compound  space group  system  method  remark  result  observed
Pb3CdSe2Te2  No. 166  biaxial ε_∥ = -1.5%, (11-20) plane  PET-MAD-S 1.6 (machine-learned potential)  -  average volume per atom 30.0 Å3/atom  -
lanthanum platinum aluminum germanide LaPtAlGe  No. 63  +2% strain along the [010] axis, no transverse cell relaxation  r2SCAN meta-GGA  -  DOS near E_F (about ±0.2 eV) 0.586 states/eV per atom; E(ε) − E(0) 3.881 meV per atom; uniaxial stress (tension positive) 2.960 GPa  -
GeH3F2NOS  No. 2  under 0.5 GPa  rVV10  doubtful  hole effective mass (harmonic mean over directions) 4.426 m0  -
Pd2CoIn  P4/mmm  -  MACE-MPA-0 (machine-learned potential)  -  min. optical phonon freq. at Γ (imag. as negative) 97.09 1/cm  -
Nb3Al4  I4/mmm  -  PET-OMat-S (machine-learned potential)  -  stiffness matrix element C11 111.7 GPa; stiffness matrix element C12 134.3 GPa; stiffness matrix element C13 99.53 GPa; stiffness matrix element C33 158.7 GPa; stiffness matrix element C44 62.80 GPa  -
HfRh intermetallic  No. 123  -  r2SCAN meta-GGA  without LO-TO splitting  highest-frequency Γ mode without LO–TO splitting 145 1/cm  -
RbNiO6I  P312  -  r2SCAN meta-GGA  -  photon energy at which the absorption coefficient reaches 10 μm⁻¹ 1.939 eV; RI at 589 nm 3.046; absorption index k at 193 nm 0.603  -
In4SiO8  No. 12  under 12 GPa  DFT (PBEsol)  -  average volume per atom 11.6 Å3/atom  -
Ba3GeSe4  P4/mmm  -  HSE06 hybrid DFT  -  ΔH_f -1.65 eV/atom  -
CuAu-ordered CuInS2  P-4m2  -0.5% uniaxial strain along [110]  HSE06 hybrid DFT  -  calculated band-gap energy 1.25 eV  unstrained CuInS2 (I-42d): band gap = 1.5 eV (optical absorption and thermoreflectance)
ordered Sb0.5P0.5As2Ga2  No. 160  -  DFT (PBEsol)  -  average volume per atom 23.9 Å3/atom  -
ordered Ca0.2Sr0.8O  No. 12  -  DFT (PBEsol)  -  hole effective mass (harmonic mean over directions) 0.808 m0  -
Fr3Bi  P63/mmc  -  PET-MAD-S 1.6 (machine-learned potential)  -  stiffness matrix element C11 8.64 GPa; stiffness matrix element C12 20.36 GPa; stiffness matrix element C13 3.55 GPa; stiffness matrix element C33 29.34 GPa; stiffness matrix element C44 1.76 GPa  -
ordered CdMnSe0.5Te1.5  No. 156  -  PBEsol+DMFT  -  highest long-lived on-site d-electron moment in the paramagnetic (PM) phase 4.852 μ_B; largest instantaneous d-electron local moment 4.867 μ_B  -
Cd3Pb3S2Se4  No. 156  -  N12  -  hole effective mass (harmonic mean over directions) 1.032 m0  -
HfMnIr  Imma  -  MVS  -  net magnetization 0.00 μB per atom  -
C4Cl6  No. 12  under 1.5 GPa  vdW-DF3-opt1  doubtful  electron effective mass 1.16 m0  -
B1 CaO  -  -2.4% strain applied along the [110] axis  r2SCAN+rVV10  -  average volume per atom 13.6 Å3/atom  unstrained CaO (Fm-3m): volume = 13.95 Å³/atom (298 K, diffraction)
ZrCu4Ga  F-43m  -  DFT-LDA  -  average volume per atom 13.1 Å3/atom  -
CaCd2P2  P-3m1  +2% biaxial strain in the (0001) plane, other dimensions held  TPSS  -  calculated band-gap energy 0.86 eV  unstrained CaCd2P2 (P-3m1): band gap = 1.58 eV (powder, photoluminescence)
TiPt2S3Se3  No. 156  at the lattice parameters of HfPt2S3Se3  rVV10  -  stiffness matrix element C44 16.03 GPa; VRH Poisson's ratio 0.220  -
ordered Ti4Mo0.5W0.5Rh3  No. 139  -  r2SCAN meta-GGA  -  DOS near E_F (about ±0.4 eV) 0.871 states/eV per atom  -
ordered Ta0.25Nb0.75B  No. 221  -0.8% strain applied along the [110] axis  HSE06 hybrid DFT  -  average volume per atom 12.0 Å3/atom  -
TaCo2Al5 intermetallic  No. 139  -  HSE06 hybrid DFT  -  DOS near E_F (about ±0.2 eV) 0.102 states/eV per atom  -